Computed values

PdAl<sub>2</sub> in Fm-3m, No. 225 by r²SCAN → compression modulus 121 GPa
Ta<sub>4</sub>Ru(231) surface in I4/m, No. 87 by r²SCAN → vacuum work function 4.19 eV
1T-TiTe2 in P-3m1 by r²SCAN+D4 → compression modulus 27 GPa [observed: bulk modulus = 28.6 GPa (1T, CdI2-type trigonal, powder, high-pressure synchrotron XRD)]
Cs<sub>2</sub>Hg<sub>3</sub>I<sub>8</sub> in Cm, No. 8 by r²SCAN+rVV10 → density 5.39 g/cm^3, formation energy ΔE<sub>cp</sub> relative to the most competing phases -2 meV per atom, cohesive energy (E<sub>coh</sub>) 1.99 eV per atom [observed: density = 5.14 g/cm³ (single crystal)]
Mg<sub>3</sub>CdO<sub>4</sub>(210) surface in Pmn2<sub>1</sub>, No. 31 by r²SCAN+rVV10 → surface energy 1.45 J/m2
Sc<sub>2</sub>WO<sub>6</sub> in P321, No. 150 by r²SCAN → density 5.84 g/cm^3, formation energy ΔE<sub>cp</sub> relative to the most competing phases -9 meV per atom, cohesive energy (E<sub>coh</sub>) 6.88 eV per atom
RbNbCl6 in C2/c by r²SCAN+rVV10 → atomic volume 26.6 Å³ per atom
InAl<sub>4</sub>Sb<sub>5</sub> in Imm2, No. 44 by Boltzmann equation in r²SCAN+rVV10 → relative coherence contribution to the lattice thermal conductivity at room temperature (BTE, r2SCAN) 0.80 %, highest-to-lowest directional ratio of lattice thermal conductivity κ<sub>l</sub> at room temperature obtained by solving the BTE with r2SCAN force constants 1.50, r2SCAN BTE phonon thermal conductivity κ<sub>ph</sub> in the direction of poorest heat conduction at room temperature 15.79 W/m-K, mean phonon Γ/ω at room temperature (r2SCAN BTE) 0.38 %, mean κ<sub>lat</sub> at room temperature obtained by solving the phonon Boltzmann equation with r2SCAN force constants 19.14 W/m-K
Ba3Y2O6 in I4/mmm, (001) surface by r²SCAN → surface energy 0.67 J/m2
Tb<sub>7</sub>Cu<sub>3</sub>Te<sub>12</sub>(10-10) surface in P31m, No. 157 by r²SCAN → surface energy 0.50 J/m2
Tl<sub>3</sub>S<sub>2</sub> in P2<sub>1</sub>, No. 4 by r²SCAN+rVV10 → heat of formation -0.34 eV per atom
Pa<sub>2</sub>ZnAl<sub>3</sub> in P6<sub>3</sub>/mmc, No. 194 by r²SCAN → atomic volume 19.3 Å³ per atom